Computed values

LiInO$_2$ in P4/mmm, initial space group P4mm
functional: MACE-MPA-0 (machine-learned potential)
heat of formation: -1.45 eV/atom

pyrite-type ZnSe$_2$ in Pa-3
functional: PET-MAD-S 1.6 (machine-learned potential)
remark: doubtful: it includes the strain energy of another functional's geometry
heat of formation: -0.44 eV/atom

YTaO4 in P21
functional: SevenNet-0+D3(BJ) (machine-learned potential)
heat of formation: -3.27 eV/atom
measured: YTaO4 (M' monoclinic, P2/c): formation enthalpy = -2067 kJ/mol (powder, 298 K, oxide melt solution calorimetry with literature oxide enthalpies)

Sr$_3$YNiO$_6$ in R-3c
functional: PBE+U
heat of formation: -2.85 eV/atom